Calculated properties

- ordered GaTe0.5S0.5 [P-6m2, #187]: PBE+D3(BJ) volume 25.7 A^3/atom
- cubic sodium tetrathioantimonate: MACE-MPA-0+D3(BJ) (machine-learned potential) volume 22.2 A^3/atom; vs lab value: Na3SbS4 (P-421c): volume = 23.39 Å³/atom (diffraction)
- rock-salt CsCl [Fm-3m]: MACE-MPA-0 (machine-learned potential) volume 43.7 A^3/atom; vs lab value: volume = 43.24 Å³/atom (diffraction)
- AuGa2 [P-3m1]: DFT (PBEsol) volume 17.3 A^3/atom; vs lab value: AuGa2 (Fm-3m): volume = 18.57 Å³/atom (diffraction)
- CaMnSSe [Cm], -1.6% uniaxial strain along [100]: DFT (PBEsol) volume 20.4 A^3/atom
- Co3Fe2O6 [Pnnm, #58]: PBE+U volume 11.8 A^3/atom
- HfCl3 [P63/mcm], at 1 GPa: PBE+D3(BJ) volume 24.1 A^3/atom
- A15 trivanadium silicide: DFT (PBE) volume 13.1 A^3/atom; vs lab value: volume = 13.30 Å³/atom (diffraction)
- niobia (Nb2O5) [Cmmm, #65]: SevenNet-0 (machine-learned potential) volume 14.4 A^3/atom; vs lab value: Nb2O5 (C2/c): volume = 11.91 Å³/atom (diffraction)
- ordered Cd0.25Zn0.75S0.625Se0.375 [P3m1, #156]: Stillinger-Weber (force field) volume 22.0 A^3/atom
- ZrSiC2 [R3m, #160], at a pressure of 5 GPa: MACE-MPA-0+D3(BJ) (machine-learned potential) volume 12.7 A^3/atom
- anatase (titania), initial structure: C2/c: DFT-LDA volume 11.0 A^3/atom; vs lab value: volume = 11.35 Å³/atom (298 K, diffraction)